Simulation summary

CrGe$_{2}$ (P6$_{2}$22)
functional: r2SCAN
remark: without LO-TO splitting
ω$_{max}$(Γ): 292 cm^-1

B2 MnPd (Pm$\bar{3}$m), [110]–[001] shear strain: +5.4%
functional: PBEsol+DMFT
remark: not the ground state
maximum long-time d-shell magnetic moment in the paramagnetic phase: 3.976 Bohr magnetons
largest instantaneous d-electron local moment: 4.052 Bohr magnetons

Ba3PtO4 (I4/mmm)
functional: PBEsol
elastic stiffness coefficient c$_{33}$: 115.7 GPa
elastic stiffness coefficient c$_{44}$: 11.67 GPa
Poisson's ratio (Voigt–Reuss–Hill average): 0.336

hexagonal WC (P-6m2), +2.25% shear strain between [0001] and [11-20]
functional: SCAN
density of electronic states g(E) within roughly 0.2 eV on either side of the Fermi level: 0.137 states/eV per atom
strain-induced change in total energy: 5.412 meV atom⁻¹
σ$_{shear}$: 7.487 GPa

Sn$_{2}$Ge$_{3}$SeTe$_{4}$ (R3m), (11$\bar{2}$0) biaxial strain, ε = -2.4%
functional: revPBE0+SOC
calculated VBM–CBM gap: 0.58 eV

Ba$_{2}$MgF$_{6}$ (I4/mmm)
functional: PBEsol+D3
volume: 14.5 Å³/atom

SnTeS$_{4}$ (C2/m)
functional: HISS+SOC
calculated VBM–CBM gap: 1.45 eV

Mg$_{3}$Hg$_{2}$ZnS$_{6}$ (P3m1)
functional: MS0
hole conductivity effective mass (directional harmonic mean): 0.421 m0

Ge$_{3}$SiO$_{8}$ (R$\bar{3}$)
functional: PET-OMat-S (machine-learned potential)
volume: 8.6 Å³/atom

Mg2Au4Se3S5 (P1)
functional: PBEsol
remark: doubtful
hole conductivity effective mass (directional harmonic mean): 1.045 m0

MgAg$_{2}$SnS$_{4}$ (P$\bar{4}$2m)
functional: PBEsol
elastic stiffness coefficient c$_{13}$: 55.65 GPa
elastic stiffness coefficient c$_{33}$: 75.58 GPa
elastic stiffness coefficient c$_{44}$: 22.11 GPa
Poisson's ratio (Voigt–Reuss–Hill average): 0.385
longitudinal sound velocity v$_{l}$ (polycrystalline): 4.347 km/s
polycrystalline shear wave velocity: 1.879 km/s

ScAs$_{3}$Se$_{4}$Te$_{2}$ (Cm)
functional: r2SCAN+D3(BJ)
lowest zone-center optical phonon frequency (negative if imaginary): 23.00 cm^-1

IrPtRh$_{2}$ (P2/m)
functional: optB88-vdW
density of electronic states g(E) within roughly 0.4 eV on either side of the Fermi level: 1.477 states/eV per atom
mixing enthalpy with respect to R$\bar{3}$m IrRh and R$\bar{3}$m PtRh: 27.72 meV atom⁻¹

orthorhombic mercury(II) oxide, (001) biaxial strain, ε = +1%
functional: r2SCAN+D3(BJ)
calculated VBM–CBM gap: 1.56 eV
measured: unstrained HgO (Pnma): band gap 2.2 eV (at an unstated temperature)

Li$_{3}$Zn (P6$_{3}$/mmc)
functional: r2SCAN
ρ(300 K): 17.4 μΩ cm

HfTaNb2C4 (Cmmm)
functional: PBEsol
ρ(300 K): 20.1 μΩ cm

Cu$_{2}$VTeS$_{3}$ (Cm), (001) biaxial strain, ε = -0.75%
functional: LDA
density of electronic states g(E) within roughly 0.2 eV on either side of the Fermi level: 0.561 states/eV per atom

LiSrSb (P4/nmm)
functional: LDA
calculated minimum vertical band gap: 0.722 eV

Ta$_{3}$Tl (P4/mmm)
functional: LDA
lowest zone-center optical phonon frequency (negative if imaginary): 108.3 cm^-1

RuCuTi$_{2}$ (Fm$\bar{3}$m)
functional: LDA
density of electronic states g(E) within roughly 0.2 eV on either side of the Fermi level: 0.792 states/eV per atom
average v$_{F}$: 3.261 10⁵ m/s
Voigt–Reuss–Hill shear modulus: 41.02 GPa
E$_{VRH}$: 115.2 GPa
elastic stiffness coefficient c$_{11}$: 219.5 GPa
elastic stiffness coefficient c$_{12}$: 191.7 GPa

Ti$_{3}$NiRh$_{2}$ (P4/mmm)
functional: HISS
calculated VBM–CBM gap: 0.00 eV

RbBrF$_{2}$ (R$\bar{3}$m)
functional: r2SCAN
static k value: 5.1

Na$_{2}$YBiTe$_{3}$Se (Pm), +2% biaxial strain parallel to (010), zero out-of-plane strain
functional: r2SCAN
lowest zone-center optical phonon frequency (negative if imaginary): 46.52 cm^-1
ε$_{∞}$ (isotropic average): 8.002
n$_{∞}$ (orientational average): 2.829

hexagonal iron germanide
functional: r2SCAN
density of electronic states g(E) within roughly 0.2 eV on either side of the Fermi level: 0.522 states/eV per atom
spin polarization near E$_{F}$: 2.56 %
highest spin moment of any atom: 2.377 Bohr magnetons
measured: ordered moment 1.7 μB (for Fe, roughly)